compound & symmetry & system & method & mean atomic volume [Å^3/atom] & lab value \\
\hline
Al$_{2}$HfO$_{6}$Pb & R32 & - & MACE-MPA-0 (machine-learned potential) & 11 & - \\
tetragonal O$_{3}$SnSr & I4/mcm & - & MACE-MPA-0 (machine-learned potential) & 14 & O3SnSr (Pnma): volume = 13.13 Å³/atom (diffraction) \\
BiO$_{6}$Sr$_{2}$Ta & P4/mmm & - & r2SCAN meta-GGA & 15 & - \\
BGaNSb & P-6m2 & - & PBE+D3 & 18 & - \\
B$_{2}$Be$_{3}$O$_{6}$ & P4$_{2}$/mnm & under uniaxial strain of -3% in the [100] direction & DFT (PBEsol) & 7 & - \\
InGaN2 & P3m1 & - & MACE-MPA-0 (machine-learned potential) & 14 & - \\
Hf$_{2}$N$_{2}$O & P2 & - & r2SCAN meta-GGA & 12 & - \\
CeS & Fm-3m & - & MS2 & 22 & volume = 24.11 Å³/atom (diffraction) \\
monoclinic Cr$_{3}$Se$_{4}$ & - & under uniaxial strain of +1.6% in the [010] direction & PET-OMat-S (machine-learned potential) & 20 & - \\
ordered GeSe$_{0.375}$Te$_{0.625}$ & Cm & biaxial ε$_{∥}$ = +3%, (001) plane & DFT (PBEsol) & 25 & - \\
Fe$_{3}$Ni$_{3}$Pt$_{2}$ & P4mm & - & DFT (PBEsol) & 12 & - \\
TiPtSe4 & P2/m & at 2 GPa & PBE+D3(BJ) & 20 & - \\
As$_{3}$In$_{3}$Mg$_{2}$ & P4mm & - & DFT (PBEsol) & 22 & - \\
CrFeGaZn & P4mm & - & PBE+rVV10L & 13 & - \\
GaIn$_{3}$Se$_{2}$Te$_{2}$ & C2 & under uniaxial strain of -1.6% in the [001] direction & r2SCAN meta-GGA & 31 & - \\
CsCl-type CsBr & Pm-3m & - & DFT (PBE) & 42 & - \\